Computed values

TiNi2Al3 (P-3m1, no. 164) was studied in PET-OMat-S (machine-learned potential), where its formation energy equals -0.32 eV per atom. Within LDA, Ge incorporated on the P sublattice (next to 4 Nb and 2 Ta) in ordered Ta0.5Nb0.5P (Imm2, no. 44) (under +0.5% of biaxial strain in the (010) plane ({100} on the underlying tetragonal axes), 1 in 18) is found to have a substitutional energy of 1.76 eV. Within PBEsol0, ordered Sn0.25Si0.75 (Pmn2_1, no. 31) is found to have a calculated largest gap near E_F of 1.302 eV and a calculated ε(lowest unoccupied) − ε(highest occupied) of 1.302 eV. Within PBEsol, the (010) surface of Fe4Ni (Fmmm) (6.0 Å film) is found to have a net spin moment of 2.33 Bohr magnetons per atom. The neutral P vacancy (site 1 of 2) in LaYP2O8 (I-4m2, no. 119) (36-atom cell) was studied in PBEsol, where its calculated largest gap near E_F equals 2.689 eV and its calculated ε(lowest unoccupied) − ε(highest occupied) equals 0.741 eV. Within PET-OMat-S+D3(BJ) (machine-learned potential), Mo3SSe4Te (Cm, no. 8) is found to have a VRH shear modulus G of 33.71 GPa, a Hill-averaged Young's modulus of 83.30 GPa and a ν_H of 0.236. Ti substituting for Sc (site 2 of 2) in Sc2AlGaO6 (R3) (1 in 8) was studied in PBEsol, where its lattice parameter a equals 5.115 Å, its unit-cell edge length c equals 13.46 Å, its mean distance between the dopant and its 6 nearest neighbours equals 2.063 Å and its atomic volume change ΔΩ/Ω_0 equals -0.345 %. A (0001) film of LiHg3 (about 7 Å thick, with Cu for the outermost Hg) was studied in PBEsol, where its calculated energy gap equals 0.00 eV. Cl incorporated on the Se sublattice in 1T-HfSe2 (1 in 18) was studied in r2SCAN+D3(BJ), where its substitutional energy equals -0.42 eV. Within PBEsol, Y2TaNbO8 (C222) (remark: doubtful) is found to have a harmonic mean of the directional hole effective masses of 2.849 m0. La3Te2S (I4/mmm, no. 139) was studied in r2SCAN, where its Debye temperature from elastic wave velocities equals 229.3 K. Within HSE06@PBE, a sheet of GaS (R-3m, no. 166) (3 layers) is found to have a calculated energy gap of 2.69 eV. Experimentally, GaS (3-layer polytype, R-3m) has a band gap of 2.55 eV (film, room-temperature photoluminescence).